Calculated properties

Calculations on beta-HgS (space group F-43m) (+3% biaxial strain in the (001) plane, other dimensions held) with Stillinger-Weber (force field) (remark: without LO-TO splitting) yield a highest optical phonon frequency at Γ of 330 1/cm. In the lab, HgS (F-43m) shows a highest zone-centre phonon of 177 cm⁻¹ (film, optical spectra).

With PBEsol, we obtain for GaAlP2 (space group C2/m) (at p = 1 GPa) (remark: doubtful) a mean high-frequency relative permittivity of 12.03 and a polarization-averaged long-wavelength refractive index of 3.468.

Calculations on SrBi2Se6 (space group P-31m) with MACE-MPA-0 (machine-learned potential) (remark: without LO-TO splitting) yield a highest optical phonon frequency at Γ of 165 1/cm.

Calculations on chalcopyrite AgInS2 (space group I-42d) with PET-OMAD-S (machine-learned potential) yield an elastic stiffness c44 of 22.07 GPa, an ω_max(Γ) of the simulation cell of 311.5 1/cm, a Voigt-Reuss-Hill Poisson ratio ν_VRH of 0.384, a longitudinal sound speed in the polycrystalline material of 4.030 km/s, an isotropic aggregate VS of 1.749 km/s and a ΘD (elastic) of 204.3 K. When AgInS2 (I-42d) is measured, the Debye temperature is 201 K (chalcopyrite).

With r²SCAN, we obtain for C15b Laves phase MgCu4Sn (ε_biax = -1% in the (001) plane) a softest optical mode frequency at q = 0 (negative if unstable) of 78.35 1/cm.

Calculations on Ti3Ni (space group Pm-3n) with PET-OMat-S (machine-learned potential) yield a volume per atom of 15.0 Å3/atom.

With r²SCAN, we obtain for Zr6WPt (space group I4/mmm) a softest optical mode frequency at q = 0 (negative if unstable) of 98.35 1/cm.

With HISS, we obtain for V6RhGa (space group Pm-3) a bulk elastic modulus of 228 GPa.

Calculations on Ti4NiPt3Ge4 (space group P-43m) with LDA yield a hole eff. mass (directional harmonic avg.) of 0.700 mₑ and an energy relative to the composition-weighted average of TiPtGe and TiNiGe in their F-43m forms of 14.52 meV per atom.

With r²SCAN+SOC, we obtain for TaTe (space group P-6m2) a volume per atom of 21.4 Å3/atom.

Calculations on GaAs (space group P6_3/mmc) with HSE06 yield a N(E) within ~0.2 eV of EF of 0.333 states/eV per atom and a mean Fermi velocity ⟨vF⟩ of 9.061 10⁵ m/s.

Calculations on CaPb2Br5Cl (space group Cm) with r²SCAN+rVV10 yield an average Br nearest-neighbor distance of 2.932 Å and an average Cl nearest-neighbor distance of 2.700 Å.